DFT results

According to PBEsol, Ti2CS2 (I4/mmm, tetragonal) (8 GPa) (remark: doubtful) has an electronic DOS in a window of about ±0.2 eV centered on the Fermi energy of 0.304 states/eV per atom.

At the PET-OMat-S (machine-learned potential) level, GeSn2N4 (P2_1/m, monoclinic) ((001) in-plane biaxial strain of +3%) shows a strain energy of 16.27 meV atom⁻¹ and a mean in-plane stress σ∥ (positive = tensile) of 5.432 GPa.

At the LDA level, ordered TlCl0.5I0.5 (Amm2, orthorhombic) shows a reciprocal of the direction-averaged inverse hole effective mass of 0.353 m_0.

At the r²SCAN level, ordered In0.2Ga0.4Al0.4N (R3m, rhombohedral) ((11-20) in-plane biaxial strain of -2.4%) shows a cell parameter a of 3.165 Å, a c lattice constant of 38.78 Å, a theoretical density of 5.493 g/cm3, a mean nearest-neighbour (NN) spacing of 1.903 Å, a smallest first-neighbour distance of aluminum of 1.828 Å and a maximum first-shell bond length around aluminum of 1.941 Å.

According to HSE06, a sheet of LiAlCl4 has a calculated energy band gap of 6.01 eV.

At the MACE-MPA-0 (machine-learned potential) level, MoTaGe2Si2 (Amm2, orthorhombic) shows a cell volume per atom of 14.8 A^3/atom.

At the LDA level, TiSc2ZnO6 (R3, rhombohedral) shows a calculated energy band gap of 3.16 eV.

According to PBEsol, CdCa5O6 (Cm, monoclinic) (-0.75% uniaxial deformation along [100]) has a cell volume per atom of 15.8 A^3/atom.

According to SevenNet-l3i5 (machine-learned potential), nickel arsenide (NiAs) (P6_3/mmc, hexagonal) (starting prototype: wurtzite) has a ΔEf of -0.07 eV/atom. As measured, NiAs (P63/mmc) has a formation enthalpy of -72 kJ/mol (hexagonal, 298 K).

According to PBE, ZnGeN2 (R3m) (+1.5% shear strain between [11-20] and [1-100]) has a mean nearest-neighbour (NN) spacing of 1.889 Å, a smallest first-neighbour distance of zinc of 1.984 Å and a maximum first-shell bond length around zinc of 2.120 Å.

According to AM05, MgCr4O8 (F-43m) (spins alternating (001) planes) has a magnetic moment per atom of 0.00 μB/atom.

According to r²SCAN, AlAg (Pm, monoclinic) ((001) in-plane biaxial strain of +3%) (remark: doubtful) has a strain energy of 13.75 meV atom⁻¹.

At the LDA level, IrLaP (I4_1md, tetragonal) shows a calculated energy band gap of 0.00 eV. When it is measured, the band gap is 0 eV (a metal, no gap).

At the BLYP level, RuPdGeSi (P21) shows an electronic DOS in a window of about ±0.2 eV centered on the Fermi energy of 0.172 states/eV per atom.

According to rSCAN, In3AsSb2 (I-4m2, tetragonal) has a ΔEf of -0.27 eV/atom.

According to PBE, LiNbO3 (P4mm) (remark: without LO-TO splitting) has a top zone-centre optical mode of 770 cm⁻¹. In the lab, LiNbO3 (R-3) shows a highest zone-centre phonon of 738 cm⁻¹ (powder, Raman scattering).